At the MEAM (force field) level, monoclinic Al4Ni3 in C2/m (remark: doubtful: it relaxed to a cell whose proportions differ from the given one's by over 8%; without LO-TO splitting) shows a highest-frequency Γ mode without LO–TO splitting of 399 cm⁻¹.
At the DFT-PBEsol level, trigonal GaCu2ScO4 in P-3m1 (at 6 GPa) (remark: without LO-TO splitting) shows a highest-frequency Γ mode without LO–TO splitting of 776 cm⁻¹.
According to PET-MAD-S 1.6 (machine-learned potential), trigonal Al2Sn in P-3m1 has an elastic constant C44 of 5.23 GPa, a ν_H of 0.453, a longitudinal sound velocity v_l (polycrystalline) of 3.854 km/s, a S-wave velocity of the polycrystalline material of 1.126 km/s and an elastic Debye temperature θ_D of 141.0 K.
At the DFT-PBEsol level, orthorhombic Al2TlKF8 in Cmmm (-1% biaxial strain in the (001) plane) shows a strain energy per atom of 1.593 meV/atom and an average in-plane normal stress (+ tensile, − compressive) of -1.364 GPa.
At the PET-OMAD-S (machine-learned potential) level, Pb4SSeTe2 in Pm shows a V/N of 31.9 Å^3/atom.
According to r2SCAN+rVV10, L12 triiron aluminide (spins alternating (111) planes) has a mean density of states in a window of roughly ±0.4 eV centred on E_F of 0.983 states/eV per atom and a maximum site-projected spin moment of 2.263 μ_B. In the lab, Fe3Al (bcc, CsCl superlattice) shows an ordered moment of 2.14 μB (for Fe, Fe II site).
At the DFT-PBEsol level, trigonal gadolinium oxyselenide (Gd2O2Se) in P-3m1 shows a V/N of 17.5 Å^3/atom. Experiment gives Gd2O2Se (P-3m1) a volume of 17.81 Å³/atom (diffraction).
At the r2SCAN+D3(BJ) level, trigonal selenium in P3221 (remark: without LO-TO splitting) shows a highest-frequency Γ mode without LO–TO splitting of 232 cm⁻¹. Experiment gives it a highest zone-centre phonon of 236 cm⁻¹ (chain-structured selenium, powder, Raman spectroscopy).
According to PET-OMAD-S (machine-learned potential), an ultrathin sheet of In2Sb2SeTe5 has an enthalpy of formation of -0.20 eV per atom.
At the revPBE level, tetragonal BiLi2SbO6 in P4/m shows a calculated band gap of 0.00 eV.
At the DFT-PBE level, hexagonal V2TaC3 in P-6m2 shows a calculated band gap of 0.00 eV.
According to DFT-PBEsol, monoclinic SnAg2Au3 in C2/m has a unit-cell parameter a of 8.994 Å, a cell length b of 4.873 Å, a unit-cell edge length c of 5.739 Å, a density of 14.32 g cm⁻³, a mean distance to the closest neighbouring atom of 2.830 Å and a conventional-cell β of 121.4 deg.